First-principles data

When TiVO4 [P21/m] is calculated with PBEsol, the V/N is 15.9 A^3/atom.
We ran PET-OMat-S (machine-learned potential) on Cs2CuF6 [Fm-3m] (-3% biaxial strain in the (001) plane) and found that its V/N is 20.6 A^3/atom. Measurements on unstrained Cs2CuF6 (Fm-3m) find a volume of 19.41 Å³/atom (diffraction).
When Ge2Si3 [C2/m] (-1% biaxial strain in the (001) plane) is calculated with PET-MAD-S 1.6 (machine-learned potential), the V/N is 20.9 A^3/atom.
When ordered Sn<sub>0.5</sub>Si<sub>0.5</sub>Ge<sub>2</sub>Pb [Amm2] (biaxial ε<sub>∥</sub> = +0.75%, (010) plane) is calculated with SevenNet-l3i5 (machine-learned potential), the V/N is 29.2 A^3/atom.
When Mn2As [P4/nmm] is calculated with PBEsol, the V/N is 13.2 A^3/atom. As measured, it has a volume of 14.86 Å³/atom (diffraction).
We ran PBE on ordered NbAs<sub>0.25</sub>P<sub>0.75</sub> [Cm] (biaxial ε<sub>∥</sub> = +0.8%, (100) plane) and found that its V/N is 16.5 A^3/atom.
We ran LDA on ZrTaN<sub>2</sub> [P-6m2] and found that its V/N is 10.9 A^3/atom.
We ran PBE on Pb<sub>2</sub>Bi [P6<sub>3</sub>/mmc] and found that its V/N is 32.6 A^3/atom.
We ran r2SCAN on AlB2-type hafnium diboride [P6/mmm] (-1.6% axial strain in the [0001] direction) and found that its V/N is 9.8 A^3/atom. In the lab, unstrained HfB2 (P6/mmm) shows a volume of 9.90 Å³/atom (diffraction).
We ran PBE on NaBiSSe [I4<sub>1</sub>md] (biaxial ε<sub>∥</sub> = -1%, (110) plane) and found that its V/N is 25.2 A^3/atom.
When W3MoS4Se4 [Pmm2] (at 1 GPa) is calculated with rev-vdW-DF2, the V/N is 18.8 A^3/atom.
We ran PBEsol on Mo<sub>2</sub>Rh<sub>3</sub> [P-3m1] and found that its V/N is 14.4 A^3/atom.